DFT results

CaPdSeO6 (P312) by r2SCAN -> cell volume per atom 12.1 Å³ per atom
orthorhombic MgPd₄Pt (Cmmm) by PBEsol -> E_form -0.35 eV per atom
monoclinic CuGaO₈W₂ (C2/c), Zn_Ga, site fraction 1/4 by PBEsol -> ΔE_sub 0.81 eV
tetragonal ordered PbSe₀.₇₅Te₀.₂₅ (110) (P4/mmm), 9.3 Å slab by HSE06 -> calculated lowest direct band-gap energy E_dir 1.095 eV
monoclinic Sb₆Sc₅Zr (C2/m) by r2SCAN -> E_form -1.08 eV per atom
Au5Ag4 (I4/mmm), neutral Ag interstitial, 27-atom cell, Au-rich by PET-MAD-S 1.6 (machine-learned potential) -> defect formation energy 4.59 eV
monoclinic Ag₃AlO₆Sc₂ (C2/m) by PBEsol (remark: doubtful) -> harmonic mean of the directional hole effective masses 2.110 m_0
orthorhombic Al₆CoIrNi₄ (Fmm2), Si_Al (next to 6 Al, 2 Co, 2 Ir and 4 Ni), site fraction 1/12 by r2SCAN -> a-axis length 5.697 Å, lattice parameter b 5.696 Å, cell length c 17.64 Å, mean dopant-site bond length (CN = 14) 2.640 Å, per-atom volume change ΔV/V0 -0.667 %
CdO (P63mc) by LDA -> calculated occupied-unoccupied gap 0.000 eV
B1 OZn, Rh_Zn, site fraction 1/16 by r2SCAN -> calculated occupied-unoccupied gap 0.000 eV
IrPd8 (I4/mmm), (001) surface, 7.7 Å film by vdW-DF2 -> electron work function 5.59 eV
tetragonal FeNi₂Pt (100) (I4/mmm), 5.5 Å slab by r2SCAN -> electron work function 4.79 eV
trigonal S₄Se₆Sn₄Zr (P3m1), Sb_Se (site 4 of 6), site fraction 1/18 by rVV10 -> ΔE_sub 1.37 eV
tetragonal AgBiSTe (P4/nmm) by PBEsol+D3(BJ) -> density of states within about 0.4 eV of the Fermi energy 0.239 states/eV per atom
orthorhombic RuScTa₂ (010) (Immm), 4.5 Å slab by HSE06 -> electron work function 4.15 eV
tetragonal CdP₄Si₂Zn (I4̄), Au_Cd, site fraction 1/5 by r2SCAN -> ΔE_sub 1.03 eV
trigonal Ga₂MgO₆Sn (P3̄m1) by r2SCAN -> calculated maximum gap around the Fermi energy 1.045 eV, calculated occupied-unoccupied gap 1.045 eV
monoclinic B₂O₆U (C2/c) by PBEsol+U+D4 -> cell volume per atom 12.7 Å³ per atom [expt.: volume = 12.85 Å³/atom (diffraction)]
tetragonal B₂MgRu₂ (P4/mbm) by OFR2 -> density of states within about 0.4 eV of the Fermi energy 0.398 states/eV per atom
BaCuZnAl (R3m), neutral Cu vacancy, 32-atom cell by HSE06 -> density of states within about 0.4 eV of the Fermi energy 0.453 states/eV per atom
MgV2O4 (I41/amd), W substituting for V, 1 in 8 by r2SCAN -> spin polarisation in the vicinity of the Fermi level 26.66 %, net magnetic moment of the simulation cell (spin only) 3.53 Bohr magnetons, maximum spin magnetic moment on a single atom 1.876 Bohr magnetons
hexagonal AsBa₃Na₃Sb₂ (P6̄2m) by r2SCAN -> conduction-band effective mass 0.27 m_0
tetragonal AgBa₂In₄Zn₃ (P4̄m2), neutral In_Zn (5-fold site), 30-atom supercell, referenced to the pure elements by r²SCAN+D4 -> defect formation energy -0.35 eV
CsUAgSe3 (Cmcm) by PBEsol -> magnetic moment 0.33 Bohr magnetons per atom